DFT results

HSE06+D3 predicts that orthorhombic C2H10N2O5 [P21212] (+1.6% biaxial strain parallel to (100)) has an average volume per atom of 8.1 Å³/atom. Experimentally, unstrained C2H10N2O5 (P21212) has a volume of 8.30 Å³/atom (diffraction).

r²SCAN predicts that orthorhombic lead silver aluminum selenide (PbAg2AlSe4) [I222] has an average volume per atom of 24.4 Å³/atom.